{"compound": "Ni", "space_group": "Fm-3m", "measured": "volume = 10.94 Å³/atom (diffraction)", "method": "DFT (PBEsol)", "mean atomic volume [Å^3/atom]": 10}
{"compound": "RbAuO₂", "space_group": "Cmcm, orthorhombic", "measured": "volume = 20.89 Å³/atom (diffraction)", "method": "DFT (PBEsol)", "mean atomic volume [Å^3/atom]": 22}
{"compound": "PbSn", "space_group": "F222, orthorhombic", "system": "(100) biaxial strain, ε = -0.5%", "method": "PET-MAD-S 1.6 (machine-learned potential)", "mean atomic volume [Å^3/atom]": 30}
{"compound": "delta′-Ti₂N", "system": "(001) biaxial strain, ε = -0.8%", "measured": "unstrained Ti2N (I41/amd): volume = 12.58 Å³/atom (diffraction)", "method": "GFN1-xTB (tight binding)", "mean atomic volume [Å^3/atom]": 12}